{"compound": "intermetallic NbRh", "space_group": "P4/mmm, tetragonal", "method": "PBEsol", "D(E) averaged from about 0.2 eV below to about 0.2 eV above EF [states/eV per atom]": 0.805, "average Fermi velocity [10⁵ m/s]": 6.212, "Drude plasma energy ħω_p averaged over directions [eV]": 7.711, "intraband plasma energy for polarisation parallel to the basal plane [eV]": 7.658, "Drude ħω_p (c-axis component) [eV]": 7.815, "orientationally averaged ρλ figure of merit [10⁻¹⁶ Ω m²]": 5.644}
{"compound": "zinc-blende ZnO", "system": "(111) in-plane biaxial strain of +4.5%", "method": "PET-OMAD-S (machine-learned potential)", "Tr(κL)/3 at 300 K [W/(m·K)]": 36.07, "κ_lat ⊥ c at 300 K [W/(m·K)]": 38.08, "κL along the c axis at 300 K [W/(m·K)]": 32.06, "isotropic average of the lattice thermal conductivity tensor at 300 K in the absence of isotopic disorder [W/(m·K)]": 38.16, "experimental value": "unstrained ZnO (P63mc): thermal conductivity 54 W/(m K) (300 K, handbook value), thermal conductivity 54 W/(m K) (single crystal, along c, 300 K); unstrained ZnO (wurtzite, P63mc): thermal conductivity 60 W/(m K) (in the basal plane)"}
{"compound": "GaB3As4", "space_group": "P-43m, cubic", "method": "PBEsol", "Tr(κL)/3 at 300 K [W/(m·K)]": 67.49, "isotropic average of the lattice thermal conductivity tensor at 300 K in the absence of isotopic disorder [W/(m·K)]": 70.74}
{"compound": "SiGe", "space_group": "Pmma", "system": "-0.5% biaxial strain in the (001) plane", "method": "HSE06", "calculated minimum vertical band gap [eV]": 1.214}
{"compound": "barium magnesium tungsten sulfide (Ba2MgWS6)", "space_group": "Fm-3m, cubic", "method": "PBEsol", "minimum optical phonon frequency ω_min at the Γ point (imaginary modes negative) [1/cm]": -88.04}
{"compound": "t-ZrO2", "system": "uniaxial [110] strain of +2%", "method": "PBEsol", "volume [Å³/atom]": 11.2, "experimental value": "unstrained ZrO2 (P42/nmc): volume 11.13 Å³/atom (diffraction)"}
{"compound": "half-Heusler TiNiSn", "method": "PBEsol", "modulus of rigidity (Hill average) [GPa]": 73.94, "Young's modulus (Voigt–Reuss–Hill average) [GPa]": 188.3, "C11 [GPa]": 244.3, "C12 [GPa]": 85.29, "C44 [GPa]": 70.44, "experimental value": "shear modulus 67.5 GPa (half-Heusler, isotropic polycrystal, printed as c44, RUS), Young's modulus 171.6 GPa"}
{"compound": "ordered Ge0.25Si0.75", "space_group": "P-4m2, tetragonal", "system": "strained +4.5% in shear between [110] and [001]", "method": "GFN1-xTB (tight binding)", "E(ε) − E(0) [meV atom⁻¹]": 7.501, "shear stress τ [GPa]": 2.357}
{"compound": "NaCl-type CsF", "method": "SCAN", "calculated minimum vertical band gap [eV]": 6.172}
{"compound": "anti-CdI2-type Ta2C", "method": "r2SCAN", "ρ0 × λ (∥ c) [10⁻¹⁶ Ω m²]": 19.70}
{"compound": "lanthanum boride (LaB6)", "space_group": "Pm-3m, cubic", "method": "r2SCAN", "λe-ph": 0.224, "electron mean free path (EMFP) at 300 K [nm]": 23.94, "experimental value": "electron–phonon coupling constant 0.33 (by McMillan's formula, from superconducting transition temperature)"}
{"compound": "molybdenum phosphide (MoP)", "space_group": "P-6m2, hexagonal", "method": "revTPSS", "D(E) averaged from about 0.2 eV below to about 0.2 eV above EF [states/eV per atom]": 0.380, "average Fermi velocity [10⁵ m/s]": 6.353}
{"compound": "zirconium molybdenum aluminum nitride (Zr3MoAl2N2)", "space_group": "P3m1, trigonal", "system": "same cell size and shape as Ti3MoAl2N2", "method": "PBEsol", "calculated energy band gap [eV]": 0.00}
{"compound": "ordered Sc0.5In0.5N", "space_group": "P-4m2, tetragonal", "system": "(001) in-plane biaxial strain of -0.5%", "method": "PBEsol", "relative change in the (001) interplanar spacing [%]": 0.734}
{"compound": "WVSi4", "space_group": "P4/mmm", "method": "PET-OMAD-S (machine-learned potential)", "C44 [GPa]": 171.0, "Poisson's ratio from the Hill-averaged bulk and shear moduli": 0.189, "vL (polycrystal) [km s⁻¹]": 7.325, "isotropic aggregate VS [km s⁻¹]": 4.537, "θD^el [K]": 634.2}
{"compound": "gamma-CuBr", "system": "at p = 2 GPa", "method": "PBEsol", "calculated energy band gap [eV]": 0.50, "experimental value": "CuBr (zincblende, F-43m) at ambient pressure: band gap 3.0 eV (direct, approximate)"}
{"compound": "ordered In0.5Al0.5P0.5As0.5", "space_group": "Pmm2, orthorhombic", "system": "(001) in-plane biaxial strain of -1.5%, no out-of-plane cell relaxation", "method": "HSE06@PBE", "calculated energy band gap [eV]": 1.67}
{"compound": "rubidium yttrium sulfide (RbYS2)", "space_group": "R-3m, rhombohedral", "system": "same cell size and shape as KYS2", "method": "HSE06@PBE", "calculated minimum vertical band gap [eV]": 3.897}
{"compound": "AuCu3-type YSn3", "space_group": "Pm-3m", "method": "SevenNet-l3i5 (machine-learned potential)", "minimum optical phonon frequency ω_min at the Γ point (imaginary modes negative) [1/cm]": 39.84}
{"compound": "intermetallic Ni3CuIn2", "space_group": "P-6m2, hexagonal", "method": "PBEsol", "volume [Å³/atom]": 15.4}
{"compound": "gallium phosphide (GaP)", "system": "(001) in-plane biaxial strain of -1.5%", "method": "PBE", "calculated minimum vertical band gap [eV]": 1.573, "experimental value": "unstrained GaP (F-43m): smallest direct gap 2.78 eV (298 K, at zone centre)"}
{"compound": "zinc-blende Sn0.5Si0.5", "method": "LDA", "volume [Å³/atom]": 26.2}
{"compound": "intermetallic Rh3Cu", "space_group": "P-6m2, hexagonal", "method": "PET-OMAD-S (machine-learned potential)", "volume [Å³/atom]": 13.1}
{"compound": "CoAsS", "space_group": "P213", "method": "LDA", "formation enthalpy [eV/atom]": -0.67}
{"compound": "RuCoGa2", "space_group": "P4/mmm", "method": "PBE", "θD^el [K]": 426.4}
{"compound": "Ga2AlP2Sb", "space_group": "I-4m2, tetragonal", "method": "r2SCAN", "average electron effective mass [m₀]": 0.14}
{"compound": "PtS", "space_group": "P42/mmc", "system": "-1.5% uniaxial strain along [001]", "method": "PBEsol", "E(ε) − E(0) [meV atom⁻¹]": 2.430, "uniaxial normal stress (compression negative) [GPa]": -2.823}
{"compound": "TiZr2N3", "space_group": "P-3m1", "method": "PET-OMat-S (machine-learned potential)", "volume [Å³/atom]": 11.3}
{"compound": "intermetallic Hf2Au", "space_group": "I4/mmm, tetragonal", "system": "(001) in-plane biaxial strain of +2.4%", "method": "PBEsol", "relative change in the (001) interplanar spacing [%]": -3.262}
{"compound": "Al3P2N", "space_group": "P3m1, trigonal", "method": "PBE", "formation enthalpy [eV/atom]": -0.65}
{"compound": "molybdenum titanium nitride (MoTiN2)", "space_group": "P-6m2, hexagonal", "method": "MACE-MPA-0 (machine-learned potential)", "volume [Å³/atom]": 9.8}
{"compound": "intermetallic AuCuSn2", "space_group": "P-3m1, trigonal", "method": "PBE", "calculated energy band gap [eV]": 0.00}